crystal & space group & system & functional & remark & result & measured \\
\hline
In3GaS6 & R3 & - & revTPSS & - & volume 21.3 Å^3/atom & - \\
strontium pyroniobate & Cmc2$_{1}$ & under biaxial strain of -1.5% in the (100) plane & PET-OMAD-S (machine-learned potential) & - & ΔE vs. the undeformed cell 2.971 meV atom⁻¹; mean in-plane stress (negative in compression) -2.391 GPa & - \\
NiIrRu$_{2}$ & P2/m & at 20 gigapascals & PBE & - & N(E) within ~0.2 eV of E$_{F}$ 1.171 states/eV per atom; Fermi velocity averaged over the Fermi surface 4.024 10⁵ m/s & - \\
Cu$_{4}$MoTi & F$\bar{4}$3m & - & PET-OMat-S (machine-learned potential) & - & K$_{0}$ 153 GPa & - \\
CSi$_{5}$ & P3m1 & - & r²SCAN & - & volume 16.7 Å^3/atom & - \\
β-AlGaO$_{3}$ & - & uniaxially strained by -1.5% along [010] & PBE & - & volume 10.4 Å^3/atom & - \\
InGaSTe & Fmmm & - & r²SCAN & - & formation energy per atom -0.32 eV atom⁻¹ & - \\
Al$_{3}$In$_{5}$P$_{4}$As$_{4}$ & Cm & - & PBEsol & without LO-TO splitting & highest optical phonon frequency at Γ 402 1/cm & - \\
ordered Ta$_{0.5}$Nb$_{0.5}$N & P$\bar{6}$m2 & - & PET-OMat-S (machine-learned potential) & - & softest optical mode frequency at q = 0 (negative if unstable) 73.91 1/cm & - \\
TaBiSr$_{2}$O$_{6}$ & P4/mmm & at 12 gigapascals & SevenNet-l3i5 (machine-learned potential) & - & volume 14.3 Å^3/atom & - \\
ordered Sn$_{0.25}$Si$_{0.75}$O$_{2}$ & C2 & - & LAK & - & CBM effective mass 0.65 m_0 & - \\
Ru$_{9}$Nb$_{2}$Ta & Cmmm & under biaxial strain of +1.6% in the (100) plane & PBEsol & - & calculated energy gap 0.00 eV & - \\
ordered GeS$_{0.5}$Se$_{0.5}$ & Pmn2$_{1}$ & under biaxial strain of +1.6% in the (010) plane & rev-vdW-DF2 & - & volume 22.9 Å^3/atom & - \\
beta-Si3N4 & P63/m & - & PBE & - & harmonic mean of the directional hole effective masses 1.006 m_0 & - \\
BiKO$_{2}$ & P4mm & - & r2SCAN+D4 & without LO-TO splitting & highest optical phonon frequency at Γ 340 1/cm & - \\
AlB$_{5}$P$_{6}$ & Cm & uniaxially strained by -1.6% along [100] & PET-OMat-S (machine-learned potential) & - & volume 13.0 Å^3/atom & - \\
ordered In$_{0.5}$Ga$_{0.5}$N & P$\bar{4}$m2 & uniaxially strained by +2% along [110] & PET-OMAD-S (machine-learned potential) & - & ΔE vs. the undeformed cell 2.001 meV atom⁻¹; σ (uniaxial, tension positive) 2.445 GPa & - \\
tantalum phosphide & P$\bar{6}$m2 & in the MoP lattice & PBE & - & stiffness matrix element C13 252.0 GPa; stiffness matrix element C33 569.5 GPa; stiffness matrix element C44 270.1 GPa & - \\
NbAlCa$_{2}$O$_{6}$ & P4/mmm & - & PBEsol & doubtful & CBM effective mass 0.39 m_0 & - \\
ordered InP$_{0.25}$As$_{0.75}$ & Cmm2 & - & GFN1-xTB (tight binding) & - & softest optical mode frequency at q = 0 (negative if unstable) 19.46 1/cm & - \\
SbTaO$_{4}$ & Cmmm & - & optB86b-vdW & doubtful & harmonic mean of the directional hole effective masses 1.490 m_0 & - \\
calcite-type cadmium carbonate & - & - & LDA & without LO-TO splitting & highest optical phonon frequency at Γ 1420 1/cm & highest zone-centre phonon 1393 cm⁻¹ (powder, Raman at ambient conditions) \\
La2FeAlO6 & P4/mmm & - & r²SCAN & - & N(E) within ~0.2 eV of E$_{F}$ 0.102 states/eV per atom; spin polarisation in the vicinity of the Fermi level -52.28 %; highest spin magnetic moment among all atomic sites 3.978 μ_B & - \\
W4S3Se5 & P3m1 & +2% biaxial strain in the (0001) plane & revTPSS & - & harmonic mean of the directional hole effective masses 0.712 m_0 & - \\